r2SCAN run on Sc2NbAlB8 (space group P6/mmm) finished: volume = 9.3 A^3/atom
r2SCAN+U run on γ-LiFeO2 (space group I41/amd), (100) surface, on: cation finished: ΔE_ads(CO) at a metal/metalloid cation site = -0.16 eV, ΔE_ads(H2O) at a metal/metalloid cation site = -0.54 eV, adsorption energy difference (CO minus H2O) at a metal or metalloid cation site = 0.38 eV
r2SCAN run on In3GaO6 (space group Ia-3) finished: theoretical Eg^dir = 1.83 eV
r2SCAN run on LiSrYS3 (space group C2/m) finished: magnetic moment per atom = 0.00 μB/atom
r2SCAN run on MoSi (space group P4/nmm) finished: mean formation energy of a set of vacancies = 2.89 eV
r2SCAN run on Nd3CuGe2 (space group Pnma) finished: ρ_calc = 7.09 g/cm3, energy relative to the most stable decomposition products = 19 meV/atom, N(EF) = 0.44 per eV per atom
r2SCAN run on RbK3Os2O6 (space group P-3) finished: shear modulus μ = 6 GPa, Young's modulus = 18 GPa
a hybrid's calculation of manganese's light (HSE06 ΔSCF on r2SCAN+U's structure, scaled to measurement) run on Ca11Al14O32 (space group C2) finished: Eem(Mn²⁺) = 1.992 eV
r2SCAN run on 1T-TiTe2 finished: bulk modulus B = 21 GPa [observed: bulk modulus = 28.6 GPa (1T, CdI2-type trigonal, powder, high-pressure synchrotron XRD)]
r2SCAN run on (100) Li8Cd surface (space group I4/mmm) finished: vacuum work function = 2.91 eV
r2SCAN+rVV10 run on GeSiS4 (space group I-4) finished: bulk modulus B = 30 GPa
r2SCAN+rVV10 run on PbPtTe3 (space group P21/m), treated as non-magnetic finished: ρ_calc = 9.06 g/cm3, atomisation energy per atom = 3.58 eV atom⁻¹, N(EF) = 0.188 per eV per atom